First-principles data

We ran PBEsol on F6KNa2Tl (Fm-3m, no. 225) and found that its volume is 19 Å³ per atom. When ordered AuGa0.5Al1.5 (Pmmm, no. 47) (at 9 GPa) is calculated with PBEsol (remark: doubtful: it relaxed to a cell whose proportions differ from the given one's by over 8%), the volume is 17 Å³ per atom. We ran EAM (force field) on AgAu2 (Cmcm, no. 63) (+1% biaxial strain in the (001) plane) and found that its volume is 17 Å³ per atom. We ran PET-OMat-S (machine-learned potential) on ordered W0.25Mo0.75N (P2/m, no. 10) and found that its volume is 10 Å³ per atom. When PtSi4Ti3 (Pm, no. 6) is calculated with MACE-MPA-0 (machine-learned potential), the volume is 15 Å³ per atom. When cubic perovskite cesium germanium chloride is calculated with MS2, the volume is 29 Å³ per atom. We ran MACE-MPA-0 (machine-learned potential) on HfMoSe2Te2 (P2/m, no. 10) and found that its volume is 26 Å³ per atom. We ran PBEsol on ordered PbHf0.5Ti0.5O3 (P4/mmm, no. 123) (at 5 GPa) and found that its volume is 13 Å³ per atom. We ran EAM (force field) on CoNi (R-3m, no. 166) and found that its volume is 11 Å³ per atom. In the lab, Fe3Sn (P63/mmc) shows a volume of 13.98 Å³/atom (diffraction). When Fe3Sn (Pm-3m, no. 221) is calculated with PBEsol, the volume is 13 Å³ per atom. In experiments on CoSiV (Pnma), the volume is 12.23 Å³/atom (293 K, diffraction). We ran PBEsol on CoSiV (Amm2, no. 38) and found that its volume is 11 Å³ per atom. When CaHfTa2O8 (P2) (-1.6% uniaxial strain along [001]) is calculated with PBE, the volume is 13 Å³ per atom. Experimentally, NbAs2 (C2/m) has a volume of 18.01 Å³/atom (295 K, diffraction). We ran PET-MAD-S 1.6 (machine-learned potential) on niobium diarsenide (NbAs2) (C2/m, no. 12) (started as C2) and found that its volume is 18 Å³ per atom. We ran PBE+D3(BJ) on In2AlSb3 (P3m1) and found that its volume is 33 Å³ per atom. Measurements on KCoF3 (Pm-3m) at ambient pressure find a volume of 13.49 Å³/atom (diffraction). When potassium cobalt fluoride (KCoF3) (P4/mmm, no. 123) (at 6 GPa) is calculated with MACE-MPA-0 (machine-learned potential), the volume is 13 Å³ per atom. We ran PBEsol on O4VW (Pnc2, no. 30) and found that its volume is 10 Å³ per atom. We ran PBEsol on ordered Si0.5Ge0.5 (I-4m2, no. 119) (-2.4% biaxial strain in the (001) plane) and found that its volume is 21 Å³ per atom. Experiment gives AlAs (F-43m) a volume of 22.67 Å³/atom (diffraction). When SC16 aluminum arsenide is calculated with PET-OMat-S (machine-learned potential), the volume is 22 Å³ per atom. We ran MACE-MPA-0 (machine-learned potential) on ordered NiGe0.125Si0.875 (Cm, no. 8) (-1% biaxial strain in the (001) plane) and found that its volume is 12 Å³ per atom. When SrPbBr4 (P4/nmm) is calculated with MACE-MPA-0+D3(BJ) (machine-learned potential), the volume is 33 Å³ per atom. We ran LDA on ordered Hg0.5Zn0.5S (P3m1, no. 156) and found that its volume is 22 Å³ per atom. When Cu2H2OS (Pm, no. 6) (-2.4% uniaxial strain along [010]) is calculated with PBE, the volume is 12 Å³ per atom. We ran PBE+D3 on SSeSn (Pc, no. 7) (remark: doubtful: it relaxed to a cell whose proportions differ from the given one's by over 8%) and found that its volume is 30 Å³ per atom. When Pb2Sc2Se5 (P3m1) (P3m1 order with 29% unlike pairs) is calculated with rev-vdW-DF2, the volume is 26 Å³ per atom. We ran PBEsol on AgCLiO3 (P1, no. 1) (P1 order with 50% unlike pairs) and found that its volume is 12 Å³ per atom. When NiPtSi2 (Pmc21, no. 26) is calculated with PET-OMAD-S (machine-learned potential), the volume is 13 Å³ per atom. Measurements on K2TeBr6 (P21/c) at ambient pressure find a volume of 33.61 Å³/atom (diffraction). When potassium hexabromotellurate (K2TeBr6) (Fm-3m, no. 225) (at 2 GPa) is calculated with LDA, the volume is 29 Å³ per atom. When MnFeNi2 (Pmmm) is calculated with MEAM (force field), the volume is 12 Å³ per atom. We ran PET-OMat-S (machine-learned potential) on C2GeTi3 (P63/mmc, no. 194) (at 4.5 GPa) and found that its volume is 12 Å³ per atom. When GeSb2Se4 (I-4m2) (at 4 GPa) is calculated with PBEsol, the volume is 24 Å³ per atom. We ran PBE on FeCo6Pt7 (P4/mmm) and found that its volume is 14 Å³ per atom. When ordered Ge0.5Si0.5O2 (P21, no. 4) is calculated with MACE-MPA-0 (machine-learned potential), the volume is 16 Å³ per atom.